Computed values

Q: What does DFT (PBEsol) give for Br6CsGeSc (#149) (shear strain of +3% between the [11-20] and [0001] directions) (remark: without LO-TO splitting)?
A: The maximum zone-center phonon frequency (no LO-TO splitting) is 254 cm⁻¹.

Task: estimate the BEEF-vdW result for Bi4O7 (P-1) (-2% biaxial strain in the (001) plane).
Answer: computed energy band gap 1.28 eV
Experimentally, unstrained Bi4O7 (P-1) has a band gap of 1.89 eV (optical gap quoted from earlier work).

Q: What does HSE06+D3 give for AlClS (#156) (+1.5% uniaxial strain parallel to [1-100]) (remark: without LO-TO splitting)?
A: The maximum zone-center phonon frequency (no LO-TO splitting) is 587 cm⁻¹.

Q: What does hybrid DFT (HSE06) give for CaF6Mn (#148) (-1.5% uniaxial strain parallel to [0001])?
A: The lattice parameter a is 5.599 angstrom, the lattice constant c is 13.85 angstrom, the density ρ is 2.770 g/cc, the average nearest-neighbor distance is 1.856 angstrom, the minimum first-shell distance around Ca is 2.262 angstrom and the d_max from Ca to its first coordination shell is 2.262 angstrom.
In the lab, unstrained CaF6Mn (LiSbF6 type, R-3) shows a = 5.21, c = 14.13 Å and a density of 3.07 g/cm³ (powder, X-ray density).

Task: estimate the TM result for AlAs5Ga2In2 (#160).
Answer: atomic volume 24.7 Å^3/atom

Q: What does PET-OMat-S (machine-learned potential) give for BaNiO3 (P63mc) (+3% uniaxial strain along [11-20], other dimensions held)?
A: The strain energy is 5.469 meV per atom and the longitudinal stress in uniaxial tension (+) or compression (−) is 4.039 GPa.

Q: What does LDA+SOC give for Ru4Al3Si (Pmmm)?
A: The electronic density of states near the Fermi level (within about 0.2 eV) is 0.657 states/eV per atom.

Q: What does Stillinger-Weber (force field) give for ordered Zn0.5Hg0.5S (#122)?
A: The atomic volume is 22.3 Å^3/atom.

Q: What does hybrid DFT (HSE06) give for As2CsK2MgRb (#160)?
A: The formation energy is -0.46 eV atom⁻¹.

Q: What does SOGGA11-X give for As2CsH2Rb (#8)?
A: The computed energy band gap is 2.49 eV.

Task: estimate the DFT (PBEsol) result for CdInPTe (R3m).
Answer: formation energy -0.23 eV atom⁻¹

Q: What does DFT (r2SCAN) give for CHf2Mg (#194)?
A: The electrical resistivity at 300 K is 19.8 μΩ cm.

Q: What does optPBE-vdW give for FeNiSi2Ti (#119)?
A: The formation energy is -0.49 eV atom⁻¹.

Q: What does vdW-DF3-opt2 give for GaPO4 (gallium(III) phosphate) (#82)?
A: The atomic volume is 14.4 Å^3/atom.
In experiments on GaPO4 (P3121), the volume is 12.74 Å³/atom (293 K, diffraction).

Q: What does HSEsol give for Br2Fr2IK (#12)?
A: The computed energy band gap is 4.52 eV.

Q: What does PET-MAD-S 1.6 (machine-learned potential) give for Cs2NaCdF6 (Fm-3m)?
A: The atomic volume is 17.6 Å^3/atom.

Task: estimate the DFT (r2SCAN) result for Ag2Au2O4PbSn (#5) (biaxial ε∥ = +1%, (001) plane).
Answer: softest optical mode frequency at q = 0 (negative if unstable) 26.01 cm⁻¹

Task: estimate the GAM result for Al2NP (#156) (biaxial ε∥ = -0.8%, (11-20) plane) (remark: without LO-TO splitting).
Answer: maximum zone-center phonon frequency (no LO-TO splitting) 639 cm⁻¹

Task: estimate the hybrid DFT (HSE06) result for monoclinic wolframite-type cupric tungstate (biaxial ε∥ = +3%, (010) plane) (remark: not the ground state; doubtful: two programs disagree under PBEsol).
Answer: lattice parameter b 5.383 angstrom, lattice constant c 5.239 angstrom, density ρ 7.563 g/cc, average nearest-neighbor distance 1.859 angstrom, minimum first-shell distance around W 1.764 angstrom and d_max from W to its first coordination shell 2.121 angstrom
In the lab, unstrained CuWO4 (P-1) shows a density of 7.5 g/cm³ (298 K).

Q: What does DFT (r2SCAN) give for Pt5Cd (C2/m) (remark: without LO-TO splitting)?
A: The maximum zone-center phonon frequency (no LO-TO splitting) is 198 cm⁻¹.

Q: What does DFT (r2SCAN) give for Ba4Hf3O10 (I4/mmm) (at 8 GPa)?
A: The volume change is -4.830 %.

Task: estimate the hybrid DFT (HSE06) result for CrTi4 (#87) (biaxial ε∥ = +3%, (001) plane) (remark: without LO-TO splitting).
Answer: maximum zone-center phonon frequency (no LO-TO splitting) 290 cm⁻¹

Task: estimate the HSE06+D3 result for AgBO2 (silver metaborate) (#15).
Answer: lattice parameter a 6.192 angstrom, lattice parameter b 8.382 angstrom, lattice constant c 4.028 angstrom, density ρ 5.096 g/cc, average nearest-neighbor distance 1.646 angstrom and interaxial angle β in the conventional cell 110.1 °

Q: What does DFT (r2SCAN) give for GeHfO8Si2 (#65)?
A: The polycrystalline shear wave velocity is 4.941 km/s and the elastic-constant Debye temperature TD is 776.7 K.